We ran AM05 on monoclinic SnNaH (P21/m) and found that its volume is 21.6 Å³ per atom.

When SiGe (P3m1) (at 4.5 GPa) is calculated with Tersoff (force field), the volume is 20.3 Å³ per atom.

We ran r²SCAN+D3(BJ) on Ag2GaAl2 (P-3m1) and found that its volume is 17.6 Å³ per atom.

When cubic PdCuY2 (Fm-3m) is calculated with r2SCAN, the volume is 21.1 Å³ per atom.

We ran PBEsol on rhombohedral Al5N2As2Sb (R3m) and found that its volume is 18.1 Å³ per atom.

We ran LDA on cubic AgY2Cd (Fm-3m) and found that its volume is 23.1 Å³ per atom.

When monoclinic ZrHfS4 (P2/m) is calculated with rev-vdW-DF2, the volume is 22.4 Å³ per atom.

When monoclinic CuF3 (C2/m) (-0.8% (001) biaxial strain) is calculated with HSE06+D3(BJ), the volume is 12.1 Å³ per atom.

When tetragonal OsO4 (I-42m) (under 8 GPa) is calculated with PET-OMat-S+D3(BJ) (machine-learned potential), the volume is 12.6 Å³ per atom. Experimentally, OsO4 (C2) at ambient pressure has a volume of 16.43 Å³/atom (diffraction).

When InGaTe2I2 (P1) is calculated with r²SCAN+D3(BJ), the volume is 37.6 Å³ per atom.

We ran optB88-vdW on PdAuNiSn2 (P3m1) (-0.5% biaxial strain in the (10-10) plane) and found that its volume is 19.3 Å³ per atom.

When tetragonal PbInAu4Ti6 (I4/mmm) is calculated with r2SCAN (remark: doubtful: the cells may be in different spin or electronic states, so their differences needn't come from the stated change), the volume is 17.7 Å³ per atom.